DFT results

WC gives the (001) surface of TiO2 (space group Pnma) (18.0 Å film) (remark: doubtful: it includes the strain energy of another functional's geometry) a surface energy of 0.82 J/m2. Experimentally, TiO2 (rutile, P42/mnm) has a mean surface energy of 2.2 J/m² (calorimetry). HSE06@PBE predicts that the (110) surface of orthorhombic tridymite (SiO2) (space group C2221) (4.4 Å film) has a theoretical smallest direct gap of 7.236 eV. Experiment gives bulk SiO2 (P42/mnm) an optical gap of 8.75 eV (single crystal, 290 K, optical absorption threshold). PET-OMat-S (machine-learned potential) gives gallium-site iron (Fe_Ga) (site 1 of 5) in AlAs5Ga5P (space group Pm) (1 in 10) a substitution energy of 1.72 eV. r²SCAN predicts that a neutral vacant indium site (Va_In) in AsGa2InP2 (space group Cm) (36-atom cell, from the pure elements) has a formation energy of 4.42 eV. PBE+D3(BJ) gives the (11-20) facet of ordered AlP0.5As0.5 (space group R3m) (6.0 Å film) an electron affinity of 5.21 eV. r²SCAN predicts that the (11-20) facet of AlAs2Ga2Sb (space group P3m1) (4.1 Å film) has a mean distance to the nearest neighbour of 2.431 Å, a distance between the film's outermost nuclei of 2.934 Å and a shortest distance between two atoms of 2.389 Å. GGA-PBE predicts that the (010) facet of Al7Cu (space group Cmmm) (17.3 Å film) has a mean distance to the nearest neighbour of 2.715 Å, a distance between the film's outermost nuclei of 16.86 Å and a shortest distance between two atoms of 2.637 Å. PW91 gives Au substituting for Ni in NiCO3 (space group R-3c) (1 in 8) a net spin moment of the cell of 1 μB and a largest spin moment on one atom of 1.542 μB. vdW-DF-cx gives the (100) facet of MgO2Pb (space group P4/nmm) (9.6 Å film) an electron affinity of 3.65 eV. RPBE predicts that CoAg (space group P-6m2) has a magnetic moment of 0.91 μB/atom. AM05 gives AlInO3 (space group R3c) an electron effective mass of 0.28 m_e. GGA-PBEsol gives a neutral vacant magnesium site (Va_Mg) (site 1 of 2) in Mg2Pb3S6Sn (space group P3m1) (36-atom cell, from the pure elements) a formation energy of 3.04 eV.